Calculated properties

NaCoF4 (Fdd2, orthorhombic) by r2SCAN+U → E(lowest non-FM order) − E(FM) -40 meV per magnetic atom
FeAl2F9 (P-3m1, trigonal) by r2SCAN+U → V/N 12.5 Å^3/atom
CaTa2N2 (R-3m, rhombohedral) by DFT (r2SCAN) → magnetic moment per atom 0.00 μB/atom
La4B7C9 (Pmm2, orthorhombic) by DFT-PBE → magnetic moment per atom 0.00 μB/atom
Ca2ThO4 (Cmcm, orthorhombic) by r2SCAN+rVV10 → theoretical band gap Eg 3.81 eV
Zr2Tc3Si (P6_3/mmc, hexagonal) by DFT (r2SCAN) → density ρ 8.45 g/cm³, decomposition energy ΔEd (compound minus competing phases) 97 meV atom⁻¹, energy of cohesion 6.36 eV per atom, Fermi-level density of states 0.75 per eV per atom
RbPd2Te2 (I4/mmm, tetragonal) by r2SCAN+rVV10 → E_f -0.56 eV per atom
MgWO4 (F-43m, cubic) by DFT-PBE → theoretical lowest direct bandgap 5.13 eV; vs measured: MgWO4 (wolframite, P2/c): band gap = 4.06 eV (direct, optical absorption)
cubic PbMnO3 by DFT (r2SCAN) → density ρ 9.19 g/cm³, decomposition energy ΔEd (compound minus competing phases) 141 meV atom⁻¹, energy of cohesion 4.54 eV per atom
VNiPt (Imm2, orthorhombic) by DFT (r2SCAN) → V/N 12.8 Å^3/atom
Heusler TmAu2In by DFT-PBE → V/N 21.0 Å^3/atom; vs measured: volume = 20.14 Å³/atom (diffraction)
Ba2EuI4Cl2 (C2/c, monoclinic) by DFT-PBE → density ρ 3.48 g/cm³, decomposition energy ΔEd (compound minus competing phases) 58 meV atom⁻¹, energy of cohesion 3.53 eV per atom
Ta2Fe (I4/mcm) by DFT (r2SCAN) → G 65.1 GPa, Young modulus 177 GPa
LiIrH8 (I-4) by DFT (r2SCAN) → V/N 8.9 Å^3/atom
KNb(CN)4 (P422, tetragonal) by DFT-PBEsol → E_f 0.33 eV per atom
CsSc(SeO4)2 (P-3, trigonal) by hybrid DFT (HSE06) → theoretical lowest direct bandgap 6.50 eV, density ρ 3.48 g/cm³, decomposition energy ΔEd (compound minus competing phases) -40 meV atom⁻¹
Cs4Cu4Se5 (C2/m) by DFT (r2SCAN) → density ρ 4.98 g/cm³, decomposition energy ΔEd (compound minus competing phases) 45 meV atom⁻¹, energy of cohesion 3.14 eV per atom, Fermi-level density of states 0.52 per eV per atom
Li8Sb2O8(O2) (Pc, monoclinic) by DFT (r2SCAN) → V/N 9.2 Å^3/atom
Cs3Ag3F13 (P1, triclinic) by DFT (r2SCAN) → magnetic moment per atom 0.00 μB/atom
HgZnPo2 (P3_221, trigonal), spin-paired calculation by r2SCAN+rVV10 → density ρ 9.28 g/cm³, energy of cohesion 1.93 eV per atom
KAgTe (P4/nmm, tetragonal) by DFT (r2SCAN) → V/N 30.6 Å^3/atom
LiMn2Ga2As4 (C2, monoclinic) by DFT (r2SCAN) → magnetic moment per atom 1.00 μB/atom
NaYF4 (P4/mmm, tetragonal) by DFT (r2SCAN) → density ρ 3.98 g/cm³; vs measured: NaYF4 (β, fluorite structure, Fm-3m): density = 3.87 g/cm³ (298 K)
BaFeF4 (I4/mcm, tetragonal) by r2SCAN+U → magnetic moment per atom 0.67 μB/atom